Relaxed structures from a DFT study of interstitial F in GeTe (R3m)

They can include metastable forms and reference structures, such as a clean host or a free molecule. Learned potentials proposed many of the starting structures, and made any amorphous part.

A periodic cell (FGe25Te25, charge -1), relaxed in r2SCAN+rVV10 with forces of up to 0.37 eV/Å left:
51
Lattice="0 0 -10.8076 10.4285 6.0209 -3.6025 0 -12.0418 -3.6025" pbc="T T T"
Ge 10.374 -1.192 -14.427
Ge 8.38 -4.926 -14.257
Te 0.012 -9.498 -13.067
Te 2.097 -6.039 -12.951
Te 6.232 -6.029 -12.914
Te 4.189 -2.438 -12.915
Te 8.328 -2.402 -12.906
Te 6.256 1.201 -12.925
Te 8.406 4.854 -12.917
F 0.672 -11.641 -11.167
Ge 4.22 -0.026 -10.954
Ge 2.104 -3.66 -10.858
Ge 8.309 -0.001 -10.853
Ge 6.313 3.639 -10.945
Ge 4.108 -7.304 -10.761
Ge 10.361 -3.652 -10.758
Ge 6.233 -3.643 -10.808
Ge 10.357 3.69 -10.657
Te 2.209 -1.259 -9.459
Te 4.276 2.469 -9.486
Te 2.005 -8.508 -9.333
Te 4.187 -4.854 -9.302
Te 0.008 -4.795 -9.297
Te 6.244 -1.186 -9.345
Te 10.416 -1.18 -9.313
Te 8.326 2.386 -9.307
Te 8.29 -4.815 -9.221
Te 10.171 5.867 -8.828
Ge 2.321 1.334 -7.601
Ge 8.315 -2.369 -7.263
Ge 2.048 -6.039 -7.24
Ge 6.287 -6.039 -7.221
Ge 4.157 -2.467 -7.219
Ge 6.16 1.187 -7.157
Ge 10.394 1.196 -7.206
Ge 8.338 4.808 -7.173
Te 4.17 -7.229 -5.718
Te 2.084 -3.631 -5.697
Te 6.284 -3.615 -5.694
Te 4.064 -0.033 -5.73
Te 8.319 0.033 -5.7
Te 10.409 3.565 -5.616
Te 6.114 3.531 -5.546
Ge 2.087 -8.374 -3.749
Ge 4.161 -4.849 -3.651
Ge 4.194 2.42 -3.698
Ge 6.222 -1.233 -3.638
Ge 8.343 2.444 -3.619
Ge 2.023 -1.245 -3.55
Te 2.041 1.178 -2.088
Ge 0.088 0.048 -0.07
